Ni4CuZnSi2 (space group P4/mmm)
functional: r2SCAN
energy of formation: -0.3 eV/atom

BiSI (space group I4/m, tetragonal)
functional: HSE06
calculated least direct gap: 2.30 eV
experiment: BiSI (Pnma): smallest direct gap = 1.63 eV (room-temperature photoluminescence peak)

ZrPdSi (space group Pnma)
functional: r2SCAN
energy given off on taking up solid S: 1.81 eV per atom

BaCuP (space group P2₁3, cubic)
functional: r²SCAN+rVV10
bulk modulus: 60 GPa

CoMnS₂ (space group Pmc2₁, orthorhombic)
functional: r²SCAN+rVV10
largest atomic moment: 4.05 μB
magnetisation: 0.30 T
lead of parallel spins over the best other order: -229.6 meV per magnetic atom

Rb₂AgNbSe₄ (space group Fddd, orthorhombic)
functional: r²SCAN+rVV10
energy of formation: -1.1 eV/atom

BaCa₂FeTe₄I (space group I4/mcm, tetragonal)
functional: PBE
energy of formation: -1.1 eV/atom

NbV2Si (space group Ama2)
functional: r2SCAN
density: 6.55 g/cm³
cohesive energy: 5.53 eV/atom
states at Fermi level: 0.94 per eV per atom

Ni3Be2Bi (space group P4/nmm)
functional: r²SCAN+rVV10
volume: 13 Å³/atom

Zr₅Sb₃ (space group P6₃/mcm, hexagonal)
functional: r2SCAN
energy of formation: -0.8 eV/atom

YF3 (space group P31c)
functional: DD-r²SCANH with spin-orbit coupling
calculated band gap: 13.0 eV

LiHf₂Al₃ (space group R3̄m, rhombohedral)
functional: r2SCAN
density: 7.22 g/cm³
energy above competing phases: 47 meV/atom
cohesive energy: 4.54 eV/atom
states at Fermi level: 0.34 per eV per atom

KCdP (space group P63/mmc), element: K
functional: PBEsol, harmonic
lowest optical phonon at Γ (negative if imaginary) by PBEsol: 47 cm⁻¹
highest phonon at Γ without the LO shift by PBEsol: 279 cm⁻¹
lowest phonon among the waves that double the cell (negative if imaginary) by PBEsol: 31 cm⁻¹
most imaginary phonon (negative, or 0 if there is none) by PBEsol: 0 cm⁻¹
top of the phonon spectrum by PBEsol: 315 cm⁻¹
mean phonon frequency by PBEsol: 140 cm⁻¹

SrZrO3 (space group Pnma)
functional: r2SCAN
volume: 14 Å³/atom
experiment: volume = 13.79 Å³/atom (diffraction)

UNbO4Cl2 (space group P-1)
functional: r²SCAN+rVV10
net moment: 0.0 μB/atom

Hg₂CdO₂ (space group C2/m, monoclinic), gap: HSE06, wavelength: 589, thickness: 500
functional: r²SCAN with independent particles and HSE06's gap, where absorption reaches 1 per μm
remark: by direct transitions alone, 0.56 eV above the indirect gap
photon energy at which absorption reaches 1 per μm: 2.20 eV

RbYZnTe₃ (space group Cmcm, orthorhombic)
functional: PBE
energy of formation: -1.1 eV/atom

YInO₂ (space group P6₃mc, hexagonal), non-spin-polarized
functional: PBE
volume: 18 Å³/atom

CaMnF₆ (space group R3̄, rhombohedral)
functional: r2SCAN
density: 3.14 g/cm³
energy above competing phases: -38 meV/atom
cohesive energy: 4.62 eV/atom
experiment: density = 3.07 g/cm³ (LiSbF6 type, powder, X-ray density)

ZrNTe (space group R-3m)
functional: r2SCAN
net moment: 0.0 μB/atom

LiGaSe2 (space group Pna21)
functional: r²SCAN+rVV10
energy of formation: -1.0 eV/atom

KTlO (space group C2/m)
functional: r2SCAN
density: 6.12 g/cm³
energy above competing phases: -107 meV/atom
cohesive energy: 3.03 eV/atom

TlPbF3 (space group R-3c)
functional: r²SCAN+rVV10
density: 7.73 g/cm³
cohesive energy: 3.85 eV/atom

KFeS₂ (space group I4̄2d, tetragonal)
functional: PBE
calculated least direct gap: 0.81 eV

UFeSi₂ (space group Pnma, orthorhombic)
functional: r2SCAN
energy of formation: -0.4 eV/atom

ScP₂ (space group P2₁/c, monoclinic)
functional: the RPA on formation and cohesion (on PBEsol's orbitals)
formation energy by the RPA: -1.01 eV per atom
cohesive energy by the RPA: 4.47 eV per atom

YPtGe2 (space group Immm)
functional: r2SCAN
volume: 19 Å³/atom

Na₅Te₃ (space group I4/m, tetragonal)
functional: HSE06 with spin-orbit coupling
band gap with spin-orbit coupling in HSE06: 0.13 eV
spin splitting at the valence edge in HSE06: 0.000 meV
Rashba coefficient of the valence edge in HSE06: 0.00 eV Å
spin splitting at the conduction edge in HSE06: 0.000 meV
Rashba coefficient of the conduction edge in HSE06: 0.00 eV Å
valley splitting of the valence edge in HSE06: 0.000 meV

Zr₂V₃Al (space group P6₃/mmc, hexagonal)
functional: r2SCAN
energy of formation: -0.1 eV/atom

alpha-PdCl₂
functional: HSE06+D3
net moment: 0.0 μB/atom

RbICl₂ (space group R3̄m, rhombohedral)
functional: HSE06
calculated least direct gap: 3.54 eV

LaFe₂O₃N (space group P6₃22, hexagonal)
functional: PBE
energy of formation: -1.5 eV/atom